crystal; symmetry; system; theory; remark; result; measured
MgCdZn2O4; Cm; -; PBEsol; doubtful; static dielectric constant 9.8; -
gamma-indium monoselenide; R3m, No. 160; +1% uniaxial strain parallel to [0001]; PBE+D3(BJ); without LO-TO splitting; highest zone-center phonon frequency 222 cm-1; unstrained InSe (gamma (layered), R3m): highest zone-centre phonon = 227 cm⁻¹ (Raman)
trigonal SSeZn2; P3m1, No. 156; +1.6% equibiaxial strain in (0001); LDA; -; mean electron effective mass 0.12 m_e; -
monoclinic O8SiSn3; C2/m, No. 12; -; rigid-ion Morse (force field); -; volume 11.0 Å³/atom; -